Calculated properties

Experimentally, unstrained InSe (P-6m2) has a highest zone-centre phonon of 226 cm⁻¹ (Raman scattering). r2SCAN+D3(BJ) predicts that epsilon-indium monoselenide (uniaxial strain ε = +2.4% along [0001]) (remark: without LO-TO splitting) has a top optical phonon of 228 cm-1. r2SCAN meta-GGA predicts that cubic K2TaBiO6 (space group Fm-3m, #225) (remark: without LO-TO splitting) has a top optical phonon of 839 cm-1. DFT (PBEsol) predicts that rhombohedral SrCaZrPbO6 (space group R3, #146) (remark: without LO-TO splitting) has a top optical phonon of 692 cm-1. DFT-LDA predicts that tetragonal Rb2ZnGeTe4 (space group I-42m, #121) (remark: without LO-TO splitting) has a top optical phonon of 228 cm-1. DFT (PBEsol) predicts that Sr2Ga2Al (space group Immm) (remark: without LO-TO splitting) has a top optical phonon of 336 cm-1. DFT (PBEsol) predicts that monoclinic GaAl3N3As (space group Cm, #8) (P = 6 GPa) (remark: without LO-TO splitting) has a top optical phonon of 663 cm-1. r2SCAN meta-GGA predicts that SnGe3STe3 (space group Pm) (remark: without LO-TO splitting) has a top optical phonon of 223 cm-1. DFT-LDA gives tetragonal CuGa3As2Se2 (space group P-4m2, #115) (P = 4.5 GPa) (remark: without LO-TO splitting) a top optical phonon of 298 cm-1.